DFT results

formula; symmetry; case; theory; remark; result; experiment
monoclinic LiMgAlP₂; P2₁/c; -; HSE06; -; calculated least direct gap 2.38 eV; -
rhombohedral CsLa₂Y₂Te₅; R-3m; -; r2SCAN+rVV10; -; energy of formation -1.70 eV/atom; -
LiLa2FeO6; R-3; -; HSE06+D3; -; volume 10.8 Å³/atom; -
orthorhombic Sc₂Hf₂ZrSi₃(011) slab; Cmcm; -; r²SCAN; -; surface energy 1.81 J/m2; -
K2La2Ti3O10; I4/mmm; -; r²SCAN; -; energy of formation -3.32 eV/atom; -
Ba2Ag2CdTe2SeF2; Imm2; -; r²SCAN; -; volume 26.2 Å³/atom; -
orthorhombic Pd₁₃Tl₃; Amm2; -; r²SCAN; -; "shear modulus 37 GPa; Young's modulus 103 GPa"; -
rhombohedral MgSbTe₃; R3m; -; r²SCAN; -; net moment 0.00 μB/atom; -
orthorhombic ordered Ba₀.₇₅Sr₀.₂₅O₂(100) slab; Cmmm; -; band alignment in G0W0 (on r2SCAN's bands); "from the mean of two faces 0.3 eV apart; the crystal distorts in a learned potential"; "ionisation energy by G0W0 at the most stable face 6.31 eV; electron affinity by G0W0 at the most stable face 1.37 eV"; -
monoclinic Ca₂(C₂)(CN₂); C2/m; (111) facet; GGA-PBEsol; -; surface energy 0.44 J/m2; -
rhombohedral Ba₂Zn(BO₃)₂; R-3m; -; r²SCAN; -; net moment 0.00 μB/atom; -
orthorhombic CeZr₂N₄(100) slab; Pnma; -; r²SCAN; -; surface energy 1.41 J/m2; -
Ba2Si3O8; P21; -; r²SCAN; -; volume 15.7 Å³/atom; volume 15.67 Å³/atom (diffraction)
rhombohedral Cu₇GaAl₆O₁₄; R-3; -; HSE06; -; calculated band gap 3.36 eV; -
tetragonal Tl₂MgO₄; P4₁22; -; HSE06; -; calculated least direct gap 1.10 eV; -
Ra3Ga3NbSi2O14; P321; -; r²SCAN; -; bulk modulus 98 GPa; -
B2 LaIn; -; -; r²SCAN; -; bulk modulus 52 GPa; -
β-WSi₂; -; -; r²SCAN; -; energy of formation -0.24 eV/atom; WSi2 (tetragonal, I4/mmm): formation enthalpy -92.9 kJ/mol, or -0.321 eV/atom
V5S8; P3m1; -; r²SCAN; -; net moment 0.00 μB/atom; -
triclinic Li₅Ba₆Cu₅MgGe₄Si₂S₂₄; P1; P incorporated on the S sublattice (P_S); the study of a defect (r2SCAN, along one configuration coordinate); -; defect's Huang-Rhys factor 5.4; -
rhombohedral ZnHfO₃; R-3; -; a learned potential, on a structure that the potential relaxed and DFT didn't; -; "volume by a learned potential, on a structure that it relaxed and DFT didn't 11.49 Å³ per atom; formation energy by a learned potential, on a structure that it relaxed and DFT didn't -2.954 eV per atom; energy above rivals by a learned potential, on a structure that it relaxed and DFT didn't 111 meV per atom"; -
rhombohedral PbMg₃Mo₆O₁₆; R-3m; -; r²SCAN; -; "density 5.66 g/cm³; cohesive energy 5.60 eV/atom"; -
orthorhombic Li₂HgSiO₄; Pnma; -; r²SCAN; -; energy of formation -2.13 eV/atom; -
CuMgZn8S9I; Pmc21; -; r2SCAN+rVV10; -; "density 4.13 g/cm³; cohesive energy 3.34 eV/atom"; -